Simulation summary

Formula  Symmetry  Case  Theory  Calculated energy band gap [eV]  experiment
Zn2In2O5(11-20)  #160  t_film = 6.9 Å  HSEsol+SOC  2.37  Zn2In2O5 (phase not stated): band gap 2.9 eV (3.6e+20 carriers per cm³)
SrAuSbSe3  #11  -  DFT (PBEsol)  0.00  -
Cu2HfSe3  #11  -  HISS+SOC  1.39  -
Rb2SbF5 (rubidium pentafluoroantimonate)  #63  (001)-oriented surface, t_film = 6.8 Å  HISS+SOC  5.89  -
KRhSe2(10-10)  #164  t_film = 13.2 Å  optB88-vdW  0.53  -
Sc3HfN4  #65  -  BEEF-vdW  0.00  -
SrZn2InGa(100)  #107  t_film = 6.6 Å  r²SCAN+SOC  0.00  -
rhombohedral KO3I(11-20)  #160  t_film = 9.2 Å  HSE06@PBE  4.35  bulk KO3I (P1): optical gap 4.02 eV (single crystal, 298 K, optical absorption edge)
ZnPS3  P-1  sheet, 2 layers  HSE06+D3  4.18  bulk ZnPS3 (C2/m): band gap 3.4 eV
Mg2RuIn(0001)  #194  t_film = 8.3 Å  DFT (PBEsol)  0.00  -
Y8InSe4  I4/m  -  DFT (PBEsol)  0.00  -
BaScCuTe3(010)  #11  t_film = 8.5 Å  HISS+SOC  2.20  -
Y2Au  #62  -  HSE06 hybrid DFT  0.00  -
TiPtCoCu  #11  -  SCAN+rVV10  0.00  -
Rb5Cl4I  C2/m  -  HSE06 hybrid DFT  4.96  -
MnAl (manganese aluminum)  #123  (101)-oriented surface, t_film = 12.8 Å  rVV10  0.00  -
HfNbMnCo(110)  #216  t_film = 8.7 Å  TASK  0.00  -
Au2Ag3Zn6(001)  #12  t_film = 10.0 Å  r2SCAN meta-GGA  0.00  -
PbSnS2(010)  #12  t_film = 10.3 Å  DFT-LDA  0.00  bulk PbSnS2 (Pnma): optical gap 1.05 eV
CeHg  Pm-3m  (110) surface, 8.0 Å film  DFT-LDA  0.00  -
SrTl3  -  (111) slab, film thickness ~8 Å  r2SCAN meta-GGA  0.00  -
Zr5Se4  #87  -  r²SCAN+SOC  0.00  -
La3Ni3Ge2  -  (001) slab, roughly 8 angstroms thick, using the ordered phase's crystallographic axes  r2SCAN meta-GGA  0.00  -
La5NiTe2(100)  #55  t_film = 8.1 Å  r2SCAN meta-GGA  0.00  -